rigid-ion Morse (force field) gives ordered Sn0.5Si0.5O2 (P2_1) (biaxially strained by -0.5% in the (010) plane) (remark: doubtful: it relaxed to a cell whose proportions differ from the given one's by over 8%) an energy relative to the unstrained cell of 0.104 meV/atom and a mean in-plane stress, positive in tension of -0.249 GPa.
Experimentally, Si0.5Ge0.5 (diamond-type random alloy, Fd-3m) has a highest zone-centre phonon of 490 cm⁻¹ (film, 300 K, Raman scattering). PBE predicts that SiGe (R3m) (+1% biaxial strain in the (0001) plane, other dimensions held) (remark: without LO-TO splitting) has a highest zone-center phonon frequency of 436 cm-1.